Formula; Space group; experimental value; Functional; Result
Rb₂BaPa₂S₇; I4/mmm; -; r2SCAN+rVV10 shifted to the HSE06 gap; "refractive index n (λ → ∞) 2.34; high-frequency dielectric constant ε_∞ 5.50; refractive index n (λ = 589 nm) 2.60; static electronic birefringence 0.054; Δn(589 nm) 0.014; direct optical absorption onset E_onset at 1 μm⁻¹ 2.65 eV"
strontium iron niobate (Sr₂FeNbO₆); Fm-3m; -; r2SCAN+U shifted to the HSE06 gap; "refractive index n (λ → ∞) 2.15; high-frequency dielectric constant ε_∞ 4.62; refractive index n (λ = 589 nm) 2.23; Abbe value 20; direct optical absorption onset E_onset at 1 μm⁻¹ 3.61 eV; calculated absorption onset relative to the band gap 0.10 eV"
C₄H₉NOS₂; P-1; -; r2SCAN+rVV10 shifted to the HSE06 gap; "refractive index n (λ → ∞) 1.73; high-frequency dielectric constant ε_∞ 3.01; refractive index n (λ = 589 nm) 1.76; static electronic birefringence 0.159; Δn(589 nm) 0.169; Abbe value 45"
CaGeSe2; Pmn21; -; r2SCAN+rVV10 shifted to the HSE06 gap; "refractive index n (λ → ∞) 3.35; high-frequency dielectric constant ε_∞ 11.2; refractive index n (λ = 589 nm) 3.95; static electronic birefringence 0.541; Δn(589 nm) 0.987; direct optical absorption onset E_onset at 1 μm⁻¹ 1.41 eV"
KPb2Br5; I4/mcm; KPb2Br5 (monoclinic, P21/c): refractive index 2.247 (at 630 nm, greatest principal value); r2SCAN shifted to the HSE06 gap + SOC; "refractive index n (λ → ∞) 2.25; high-frequency dielectric constant ε_∞ 5.07; refractive index n (λ = 589 nm) 2.39; static electronic birefringence 0.067; Δn(589 nm) 0.081; Abbe value 11"
Rb₂SiTe₃O₁₂; R-3m; -; r2SCAN shifted to the HSE06 gap; "refractive index n (λ → ∞) 1.84; high-frequency dielectric constant ε_∞ 3.37; refractive index n (λ = 589 nm) 1.87; static electronic birefringence 0.066; Δn(589 nm) 0.073; Abbe value 30"
RbEuW2O8; C2/c; -; r2SCAN shifted to the HSE06 gap; "refractive index n (λ → ∞) 1.99; high-frequency dielectric constant ε_∞ 3.94; refractive index n (λ = 589 nm) 2.03; static electronic birefringence 0.049; Δn(589 nm) 0.057; Abbe value 27"
gallium monosulfide (GaS); Pnnm; GaS (P63/mmc): refractive index 2.715 (at 633 nm), electronic permittivity 7.2 (in the basal plane, at 295 K, by far-infrared transmission, on a single crystal); r2SCAN shifted to the HSE06 gap; "refractive index n (λ → ∞) 2.50; high-frequency dielectric constant ε_∞ 6.25; refractive index n (λ = 589 nm) 2.69; static electronic birefringence 0.074; Δn(589 nm) 0.166; Abbe value 9.7"
Hg₂SnCl₂; R-3m; -; r2SCAN+rVV10 shifted to the HSE06 gap; "refractive index n (λ → ∞) 2.54; high-frequency dielectric constant ε_∞ 6.47; refractive index n (λ = 589 nm) 2.93; static electronic birefringence 0.077; Δn(589 nm) 0.088; direct optical absorption onset E_onset at 1 μm⁻¹ 1.56 eV"
C₁₀H₂₄CuN₄O₁₄; P-1; -; r2SCAN+rVV10 shifted to the HSE06 gap; "refractive index n (λ → ∞) 1.55; high-frequency dielectric constant ε_∞ 2.41; refractive index n (λ = 589 nm) 1.56; static electronic birefringence 0.147; Δn(589 nm) 0.157; Abbe value 65"
Bi2MgO4; P42/mbc; -; r2SCAN shifted to the HSE06 gap; "refractive index n (λ → ∞) 2.13; high-frequency dielectric constant ε_∞ 4.55; refractive index n (λ = 589 nm) 2.22; static electronic birefringence 0.021; Δn(589 nm) 0.025; Abbe value 17"
mercury(I) tungstate (Hg₂WO₄); C2/c; -; r2SCAN shifted to the HSE06 gap; "refractive index n (λ → ∞) 2.37; high-frequency dielectric constant ε_∞ 5.64; refractive index n (λ = 589 nm) 2.53; static electronic birefringence 0.391; Δn(589 nm) 0.521; Abbe value 10"